First-principles data

Compound & Space group & Case & Method & Remark & Result & experiment \\
\hline
BaTi$_2$O$_5$ & Pnma, orthorhombic & - & r2SCAN meta-GGA & - & modulus of elasticity in shear 55 GPa; Young's modulus E 142 GPa & - \\
fcc Ga & - & (331) surface & GGA-PBEsol & - & surface energy σ 0.60 J/m2 & Ga (Cmce): mean surface energy = 0.77 J/m² (293 K) \\
LiGaO2 & Pna21 & - & HSE06 hybrid DFT & - & volume 10.8 Å^3/atom & volume = 10.75 Å³/atom (diffraction) \\
Pr$_2$CuSi$_2$ & C2/m, monoclinic & (112) surface & r2SCAN meta-GGA & - & WF 3.24 eV & - \\
ZnGa$_2$SiAs$_4$ & I-4, tetragonal & - & r2SCAN meta-GGA & - & calculated minimum direct energy gap 1.00 eV & - \\
RhSbS & P2$_1$3, cubic & (211) surface & r2SCAN meta-GGA & may be polar & surface energy σ 1.39 J/m2 & - \\
Rb$_2$S$_2$ & P-62m, hexagonal & - & AMSET (on r²SCAN's bands) & - & electron drift mobility in the photodiode 11.3 cm2/V·s; mobility μ$_p$ of holes in the photodiode material 0.7 cm2/V·s & - \\
Li$_3$Cr$_2$VO$_6$ & C2/m, monoclinic & - & r²SCAN+U & - & magnetic moment per atom 0.00 Bohr magnetons per atom & - \\